Calculated properties

SevenNet-0 (machine-learned potential) predicts that neutral Si(Ge) (3-fold site) in C3Ge2Si3Sn2 (space group P3m1) (30-atom supercell, referenced to the pure elements) has a defect formation enthalpy ΔHf of 0.0 eV.

PBEsol gives the (100) AsCuSiZr surface (space group P4/nmm) (film thickness 7.3 Å) an E_vac − EF of 4.6 eV.

PBE predicts that the (010) surface of M-YTaO4 (space group C2/c) (5.5 Å film) has an IP of 7.1 eV.

r2SCAN gives a thin film exposing the (111) face of aluminium (Al) (thickness ≈ 12 Å) an E_vac − EF of 4.1 eV.

HSE06@PBE gives the (001) facet of low cristobalite (silicon(IV) oxide) (film thickness 7.0 Å) a calculated smallest direct gap of 5.522 eV. Experiment gives bulk SiO2 (P42/mnm) an optical gap of 8.75 eV (single crystal, 290 K, optical absorption threshold).

HSE06@PBE predicts that a neutral Se interstitial in MgCd5S3Se3 (space group Pm) (24-atom cell) has a calculated largest Eg near the Fermi energy of 1.488 eV and a calculated HOMO-LUMO energy gap ΔEHL of 1.488 eV.

PET-OMAD-S+D3(BJ) (machine-learned potential) gives a sheet of 1T-HfSe2 (space group P-3m1) (2 layers) an energy of cleavage of 0.7 J m-2.

PBE predicts that Mg2Zn2S3Se (space group Amm2) has an average distance from Mg to its 4 nearest neighbors of 2.483 Å.